CuBiTe2 (R-3m), at 6 GPa; r2SCAN; volume 24.7 Å³/atom
lithium orthotantalate (Pmn2$_{1}$), -0.5% uniaxial strain along [001]; PET-OMat-S (machine-learned potential); volume 11.6 Å³/atom; vs measured: unstrained Li3TaO4 (C2/c): volume 9.39 Å³/atom (diffraction)